At the LDA level, Ba1 O3 Sb1 (C2/m, #12) shows a theoretical bandgap of 0.8 eV. Experiment gives Ba1 O3 Sb1 (breathing-distorted cubic perovskite, Fm-3m) a smallest direct gap of 2.54 eV (powder, 300 K, diffuse reflectance spectroscopy).

At the optB88-vdW level, antifluorite Mg$_{2}$C (ε$_{biax}$ = -1.5% in the (001) plane) shows a hole eff. mass (directional harmonic avg.) of 0.664 m₀.

At the r2SCAN+SOC level, VRuCoGa (P4mm) shows a density of electronic states g(E) within roughly 0.2 eV on either side of the Fermi level of 0.578 states/eV per atom, a largest single-site spin moment (m$_{max}$) of 1.127 Bohr magnetons and a maximum magnitude of the site-projected orbital moment of 0.036 Bohr magnetons.

At the rev-vdW-DF2 level, As2SSe2 (R-3m) shows a compression modulus of 42 GPa.

At the PBEsol level, Hf3Fe4Al (R-3m) shows a V/N of 14 Å³/atom.

According to r²SCAN, C1 Ge6 Si6 Sn1 (Cm, #8) has a ΔH$_{f}$ of 0.2 eV/atom.

At the PBEsol level, Co2 Fe1 Ni9 (P4/mmm, #123) (under 4 GPa pressure) shows a compression modulus of 253 GPa.

According to HSE12, IrNi6Au (P4/mmm) (on the lattice of IrNi6Cu) has a net spin moment of 0.8 μB/atom.

At the OFR2 level, Ag2 Cu1 Fe1 O8 Sb2 (P-4, #81) shows a net spin moment of 0.4 μB/atom.

According to PBEsol, N1 O1 Zr6 (R-3, #148) has a density of electronic states g(E) within roughly 0.2 eV on either side of the Fermi level of 0.658 states/eV per atom, a Hill shear modulus of 65.83 GPa, a Hill Young's modulus E$_{H}$ of 171.0 GPa, a stiffness matrix element C11 of 225.3 GPa, a stiffness matrix element C12 of 103.3 GPa and a stiffness matrix element C13 of 98.15 GPa.

According to HSE06, Co1 Ru3 (Imm2, #44) has a net spin moment of 0.3 μB/atom.

At the rMS-RPBEl level, In5 S4 Si1 (I4/m, #87) shows a density of electronic states g(E) within roughly 0.2 eV on either side of the Fermi level of 0.229 states/eV per atom.

According to HISS, Al5 Ir1 Ti2 (C2/m, #12) has a density of electronic states g(E) within roughly 0.2 eV on either side of the Fermi level of 0.295 states/eV per atom, a Hill shear modulus of 81.23 GPa, a Hill Young's modulus E$_{H}$ of 205.9 GPa, a Poisson's ratio (Voigt–Reuss–Hill average) of 0.267, a longitudinal acoustic velocity (polycrystalline average) of 6.639 km s⁻¹ and a v$_{t}$ (polycrystal) of 3.742 km s⁻¹.

According to HSE06, Sc4RuCo (I422) (at 6 GPa) has a theoretical bandgap of 0.0 eV.

At the LDA level, Ga1 Mg2 (Pnma, #62) shows a theoretical bandgap of 0.0 eV.

At the HSE06+D3 level, CF$_{4}$ phase II (under 6 GPa pressure) shows a V/N of 10 Å³/atom. Measurements on CF4 (C2/c) at ambient pressure find a volume of 13.28 Å³/atom (diffraction).

According to PBEsol, Al1 B1 N2 (Pca2$_{1}$, #29) has a CBM effective mass of 0.66 m₀.

According to HSE06+D3, YSeCl (Pmmn) (remark: doubtful) has a hole eff. mass (directional harmonic avg.) of 0.684 m₀.

According to HSE06, Mg1 O10 P2 V2 (C2/m, #12) has a largest single-site spin moment (m$_{max}$) of 1.042 Bohr magnetons.

At the HSE12s+SOC level, Ir2 Pd3 Ru1 Si3 (Cm, #8) (remark: doubtful: it includes the strain energy of another functional's geometry) shows a ΔE vs. Amm2 order of 0.046 meV/atom.

At the HSE06 level, Cs2TlBr3 (Immm) shows a theoretical bandgap of 4.7 eV.

According to WC, antiperovskite Ti$_{3}$InN (under uniaxial strain of -2.4% in the [001] direction, other dimensions fixed) has a ΔE vs. the undeformed cell of 5.245 meV/atom and a σ$_{uniaxial}$ (tensile > 0) of -5.326 GPa.

According to HSE06, cubic perovskite SrNbO3 (Pm-3m) has a V/N of 13 Å³/atom. Experimentally, SrNbO3 (Pnma) has a volume of 13.07 Å³/atom (diffraction).

According to WC, La6IrO12 (R-3) (+3% biaxial strain in the (0001) plane) has a largest single-site spin moment (m$_{max}$) of 1.381 Bohr magnetons.

At the HSE06 level, Fe1 O3 Tl1 (R-3, #148) (under +1.5% shear between [1-100] and [11-20]) shows a net spin moment of 0.0 μB/atom.

At the LAK level, CaGaP2O8 (C2/m) (on the lattice of BaGaP2O8) shows a density of electronic states g(E) within roughly 0.4 eV on either side of the Fermi level of 0.657 states/eV per atom.

According to r2SCAN+D3(BJ), C1 Cl3 F3 Si1 (C2/m, #12) (under 1 GPa pressure) has a V/N of 19 Å³/atom. Experimentally, C1 Cl3 F3 Si1 (C2/m) at ambient pressure has a volume of 21.24 Å³/atom (diffraction).

At the PBEsol level, CrRuP (Pnma) (remark: doubtful: the gap is so narrow that the bands may be crossed or inverted) shows a theoretical lowest direct bandgap of 0.194 eV.

At the PET-OMat-S (machine-learned potential) level, Co1 Pb1 Pt1 U2 (Pmc2$_{1}$, #26) (remark: without LO-TO splitting) shows a highest phonon wavenumber at q = 0 (without LO–TO splitting) of 149 cm⁻¹.

At the LDA level, HfSnS2Se2 (P-3m1) (remark: doubtful: it includes the strain energy of another functional's geometry) shows a ΔH$_{f}$ of -1.0 eV/atom.

At the SevenNet-0 (machine-learned potential) level, In3 Zr1 (I4/mmm, #139) shows a stiffness matrix element C11 of 78.29 GPa, a stiffness matrix element C12 of 88.67 GPa, a stiffness matrix element C13 of 53.53 GPa, a stiffness matrix element C33 of 95.43 GPa and a stiffness matrix element C44 of 12.41 GPa.

At the PBEsol level, Zn2Si2AsP2Sb (P1) shows a CBM effective mass of 0.23 m₀.